DFT results

| Compound | Space group | System | Theory | Remark | Result | measured |
|---|---|---|---|---|---|---|
| Zr3CN2 | I4/mmm | neutral N vacancy, 30-atom cell, from the pure elements | RPBE | doubtful: it includes the strain energy of another functional's geometry | defect formation energy 3.23 eV | - |
| Mo2Cr | I4/mmm | - | PBEsol | - | theoretical E_gap 0.00 eV | - |
| rock-salt CdSe | - | (110)-oriented surface, 6.0 Å slab | r²SCAN | - | theoretical E_gap 0.00 eV | bulk CdSe (hexagonal, point group 6mm): band gap 1.67 eV (single crystal, 298 K, direct) |
| rutile GeO2 | P42/mnm | (101) surface, 7.3 Å film | LDA | doubtful: it includes the strain energy of another functional's geometry | E_surf 1.95 J m-2 | - |
| In2S3 | R-3m, No. 166 | sheet, 2 layers thick | HSE06 | - | theoretical E_gap 1.76 eV | bulk In2S3 (beta, tetragonal, I41/amd): band gap 2.0 eV (single crystal, optical absorption) |
| 1T-Se2Sn | P-3m1, No. 164 | - | PBE+D3(BJ) | - | a-axis lattice constant 3.841 Å; unit-cell parameter c 6.008 Å; D_calc 5.984 g/cm³; ⟨dNN⟩ 2.731 Å; average layer spacing d_avg 6.008 Å | a = 3.811, c = 6.137 Å (powder X-ray diffraction), density 6.01 g/cm³ (trigonal) |
| MoSeTe3W | P3m1, No. 156 | substitutional Bi impurity at the Mo site (Bi(Mo)), 1 out of 4 | rev-vdW-DF2 | doubtful: the moment doesn't fit the electron count, so bands are partly filled on this k-mesh | total spin moment ms of the cell 0.793 μB; largest single-site spin moment (m_max) 0.082 μB | - |
| Se4SnTi | P3m1, No. 156 | neutral Sn interstitial (Sn(i)), calculated in a cell of 24 atoms | PBE+D3(BJ) | - | maximum displacement of a host atom from its unrelaxed position 0.270 Å | - |
| C3Mo2W | P-6m2, No. 187 | (11-20)-oriented surface, 8.6 Å slab | r²SCAN | - | vacuum work function 4.41 eV | - |
| CN2Nb2Ti | I4mm, No. 107 | substitutional O impurity at the N site (O(N)) (next to 5 Nb and 1 Ti), with 10% oxygen | PBE | - | a-axis lattice constant 3.120 Å; unit-cell parameter c 13.15 Å; ⟨d⟩ from the doped site to its 6 NNs 2.340 Å; change in average atomic volume 0.517 % | - |
| γ-KNO3 | - | substitutional Ba impurity at the K site (Ba(K)), 1 out of 7 | PBE | doubtful: it relaxed to a cell whose proportions differ from the given one's by over 8% | substitutional energy -0.96 eV | - |
| GeSiTi2 | C2/m, No. 12 | - | PBEsol | - | density of states within about 0.4 eV of the Fermi energy 0.632 states/eV per atom | - |